First-principles data

trigonal ZrWS3Se [P3m1] / rev-vdW-DF2 / volume 21 Å³ per atom
orthorhombic Nb-V-In compound NbV2In [Ama2] / PBE / volume 17 Å³ per atom
Cr2CdS4 thiospinel, no spin / vdW-DF-cx / volume 18 Å³ per atom [experiment: Cr2CdS4 (Fd-3m): volume 19.05 Å³/atom (diffraction)]
L10 PtNi [P4/mmm] / MACE-MPA-0 (machine-learned potential) / volume 13 Å³ per atom
tetragonal hafnium nickel silicide HfNi2Si2 [I4/mmm] / RPBE / volume 14 Å³ per atom
trigonal Si2CGe [P3m1], -0.5% biaxial strain in the (0001) plane / GFN1-xTB (tight binding) / volume 16 Å³ per atom
cubic Mg-Al compound MgAl2 [Fd-3m] / PBEsol / volume 19 Å³ per atom
rhombohedral barium tin oxide BaSnO3 [R32] / PBE / volume 17 Å³ per atom [experiment: BaSnO3 (Pm-3m): volume 13.87 Å³/atom (diffraction)]
FePtAs [P-62m] / PBE / volume 15 Å³ per atom
tetragonal ordered W0.75Mo0.25O3 [P4], +1.5% biaxial strain in the (001) plane / PBE / volume 14 Å³ per atom
KTaO3 [Pm-3m], -1.5% uniaxial strain along [111] / r2SCAN / volume 13 Å³ per atom [experiment: unstrained KTaO3 (Pm-3m): volume 12.69 Å³/atom (298 K, diffraction)]
titanium nitride TiN, +1.5% biaxial strain in the (110) plane / PET-OMat-S (machine-learned potential) / volume 10 Å³ per atom [experiment: unstrained TiN (Fm-3m): volume 9.49 Å³/atom (diffraction)]